Calculated properties

Cd₂MgO₄Zn (space group No. 6), neutral magnesium-site vacancy, supercell of 32 atoms
functional: DFT-PBEsol
total spin magnetic moment of the cell: 1.951 μB
maximum local spin moment: 0.244 μB

HfO₄Ti (space group No. 11), (010) face, 5.5 Å slab
functional: WC
calculated energy band gap: 3.56 eV
expt.: HfO4Ti (orthorhombic, Pbcn): optical gap 3.42 eV (nanostructure, nanocrystalline sputtered film, allowed indirect transition, optical transmission)

CsF₆SnTl (space group No. 156)
functional: DFT (r2SCAN)
remark: doubtful
hole effective mass (harmonic mean over directions): 3.081 m₀

ilmenite NaNbO₃
functional: DFT-PBEsol
cell length a: 5.327 Å
unit-cell parameter c: 15.58 Å
expt.: a = 5.335, c = 15.611 Å (diffraction)

MgO₂Zn (space group No. 160), (112̄0) face, 6.5 Å slab
functional: rigid-ion Morse (force field)
E_surf: 1.28 J m-2

CoPZr₂ (space group No. 11), (010) face, 5.5 Å slab
functional: DFT (LDA)
electron work function: 3.72 eV

Cd₄MgSTe₄ (space group No. 8)
functional: DFT-PBE
volume: 33.6 Å^3/atom

Hg₂Li₄NiSn (space group No. 160), nickel-site cobalt, on 1 of 4 sublattice sites
functional: WC
density of electronic states g(E) within roughly 0.4 eV on either side of the Fermi level: 0.394 states/eV per atom
spin polarisation of the electronic states near the Fermi level: -10.46 %
total spin magnetic moment of the cell: 1.022 μB
maximum local spin moment: 1.007 μB

Mg₂O₅Zn₃ (space group No. 8), zinc-site gallium (site 2 of 3), on 1 of 9 sublattice sites
functional: SCAN
remark: doubtful: it includes the strain energy of another functional's geometry
ΔE_sub: 0.34 eV

Au₄LuZr (space group No. 12), (100) face, 8.9 Å slab
functional: DFT (r2SCAN)
remark: doubtful: it includes the strain energy of another functional's geometry
E_surf: 1.58 J m-2

As₃GaIn₄P₂ (space group No. 160), (112̄0) face, 8.4 Å slab
functional: DFT-PBEsol
ionisation energy: 5.06 eV

sphalerite (SZn), (110) face, 3.8 Å slab
functional: DFT (r2SCAN)
E_surf: 0.44 J m-2

PtRh (space group No. 166)
functional: DFT-PBEsol
volume: 14.3 Å^3/atom

Hf₂Se₆Ti (space group No. 12), 2D sheet, 2L
functional: DFT (LDA)
density of electronic states g(E) within roughly 0.2 eV on either side of the Fermi level: 0.149 states/eV per atom

CdMgO₃Zn (space group No. 8)
functional: DFT-PBEsol
average distance from Zn to its 4 nearest neighbors: 1.986 Å
average distance from Cd to its 4 nearest neighbors: 2.190 Å

Al, substitutional zinc atom, on 1 of 27 sublattice sites
functional: DFT (r2SCAN)
remark: doubtful
ΔE_sub: 0.04 eV

PbSSnTe (space group No. 160), neutral tellurium-site vacancy, supercell of 28 atoms
functional: DFT-PBEsol
remark: doubtful
total spin magnetic moment of the cell: 0.238 μB
maximum local spin moment: 0.006 μB

AuHf₂, (001) slab, thickness of about 12 Å, with substitution of the outermost Hf by Mn
functional: DFT-PBE
electron work function: 3.50 eV

MnTe₂Zn (space group No. 164)
functional: MACE-MPA-0 (machine-learned potential)
heat of formation: -0.17 eV per atom

FeB-type LaSi, (010) face, 4.0 Å slab
functional: DFT (r2SCAN)
remark: doubtful: it includes the strain energy of another functional's geometry
E_surf: 0.87 J m-2

Mo₂S₃Te (space group No. 156), neutral molybdenum-site vacancy (next to 3 S and 3 Te), relative to the pure elements, supercell of 24 atoms
functional: RPBE
remark: doubtful: it includes the strain energy of another functional's geometry
E_form: 3.36 eV

MoOS (space group F-43m), (110) surface, 9.8 Å film
functional: DFT-PBE
nearest-neighbor distance averaged over all atoms: 2.158 Å
slab thickness between the outermost nuclei: 8.788 Å
minimum atomic pair distance r_min: 1.947 Å

GeP, phosphorus-site silicon (site 1 of 3) in a sheet, on 1 of 18 sublattice sites
functional: DFT-PBE
remark: doubtful: it includes the strain energy of another functional's geometry
ΔE_sub: 1.52 eV

F₂Sr (space group No. 139), biaxially strained by -2.25% in the (001) plane
functional: DFT-PBEsol
cell length a: 3.987 Å
unit-cell parameter c: 5.850 Å

AgAl3 (space group Cmmm), Pd substituting for Ag, 1 in 8
functional: DFT (r2SCAN)
cell length a: 5.610 Å
b lattice parameter: 8.036 Å
unit-cell parameter c: 2.863 Å
⟨d⟩ from the doped site to its 12 NNs: 2.797 Å
atomic volume change ΔΩ/Ω0: -1.011 %

zinc-blende GeSn, tin-site indium, on 1 of 16 sublattice sites
functional: DFT-PBEsol
remark: doubtful
density of electronic states g(E) within roughly 0.4 eV on either side of the Fermi level: 0.120 states/eV per atom

NbO₄V (space group No. 113)
functional: DFT-PBE
remark: without LO-TO splitting
highest phonon wavenumber at q = 0 (without LO–TO splitting): 724 1/cm

AlSb₂Sc (space group No. 160), (112̄0) face, 6.7 Å slab
functional: PET-OMAD-S (machine-learned potential)
remark: doubtful: the cell's symmetry or starting geometry may have kept it from a lower structure
E_surf: 0.61 J m-2

O₄RuW (space group No. 65), oxygen-site phosphorus (next to 2 Ru and 1 W), x_P = 12.5%
functional: DFT (r2SCAN)
density of electronic states g(E) within roughly 0.4 eV on either side of the Fermi level: 0.275 states/eV per atom

MoPt₂Si₃ (space group No. 26), neutral antisite platinum on the molybdenum sublattice, supercell of 24 atoms
functional: DFT-PBEsol
density of electronic states g(E) within roughly 0.4 eV on either side of the Fermi level: 0.240 states/eV per atom

cristobalite O₂Si (space group No. 92), (001) face, 5.3 Å slab
functional: hybrid DFT (HSE06)
calculated Eg (direct): 4.998 eV
expt.: bulk O2Si (P42/mnm): optical gap 8.75 eV (single crystal, 290 K, optical absorption threshold)

GeSi₃ (space group No. 156), (112̄0) face, 3.9 Å film with H-terminated surfaces
functional: DFT-PBE
remark: doubtful: it includes the strain energy of another functional's geometry
surface energy referenced to the bulk and molecular H₂: 0.174 J m-2